DFT results

| Crystal | Symmetry | Case | Theory | Remark | Conduction-band effective mass [m_e] | measured |
|---|---|---|---|---|---|---|
| orthorhombic SiI3At | Pmn2_1 | - | revTPSS | - | 1.83 | - |
| monoclinic SrTa2O6 (strontium metatantalate) | C2/m | - | GGA-PBEsol | - | 1.11 | - |
| tetragonal Li3NbO8 | I-42m | - | DFT-LDA | - | 0.87 | - |
| monoclinic Pb3SnTe4 | C2/m | -0.5% biaxial strain in the (001) plane | r²SCAN | doubtful | 0.15 | - |
| rhombohedral Al4Ti3O12 | R-3 | - | WC | doubtful | 1.98 | - |
| monoclinic Ga2SSeTe | Pm | - | r2SCAN+D3(BJ) | doubtful | 0.36 | - |
| rhombohedral Ti3Si4C7 | R3m | +2.4% biaxial strain in the (0001) plane | r²SCAN | doubtful | 0.85 | - |
| C14H4S12 | P-1 | - | rVV10 | doubtful | 2.46 | - |
| tetragonal RbBaTeF | P4/nmm | - | LMBJ | - | 0.66 | - |
| Al5PBi2Sb2 | I-4m2 | - | GGA-PBEsol | - | 0.05 | - |
| orthorhombic ordered Mg0.5Hg0.5Te | Pmn2_1 | -0.75% uniaxial strain along [010] | HSE | - | 0.11 | - |
| AlGaP2Te4Se4 | P1 | - | r²SCAN | - | 0.62 | - |
| monoclinic GeClBr | C2/m | at 4 GPa | GLLB-SC | - | 0.48 | - |
| GeO2 | P21/c | - | HSE | - | 0.51 | - |
| tetragonal XeF2 (xenon difluoride) | I4/mmm | - | r2SCAN+rVV10 | - | 1.53 | - |
| 2H-copper aluminum oxide | P6_3/mmc | +1.5% biaxial strain in the (10-10) plane | AM05 | - | 0.60 | - |
| cubic Sn3P4 | P-43m | -0.8% biaxial strain in the (111) plane | r²SCAN | - | 0.33 | - |
| monoclinic C8H10N2 | P2_1/c | at 4 GPa | non-SCC DFTB+LJ (tight binding) | doubtful | 7.17 | - |
| tetragonal Li2BaGeO4 | I-42m | - | GGA-PBEsol | - | 0.46 | - |
| YSeCl | Pmmn | - | LMBJ | doubtful | 1.31 | - |
| orthorhombic ordered Ba0.5Sr0.5ZrO3 | Imm2 | +2% uniaxial strain along [100] | rSCAN | - | 0.70 | - |
| tetragonal Bi2O2Se (bismuth oxyselenide) | I4/mmm | -2.4% uniaxial strain along [100], other dimensions held | HSE | - | 0.19 | unstrained Bi2O2Se (tetragonal anti-ThCr2Si2 type, I4/mmm): electron mass = 0.17 m_e (single crystal, in the basal plane, Shubnikov-de Haas) |
| monoclinic CdGeCl4 | C2/m | - | DFT-LDA | - | 0.62 | - |
| triclinic LiCdInTe2Se | P1 | P1 order with 56% unlike pairs | vdW-DF-cx | - | 0.13 | - |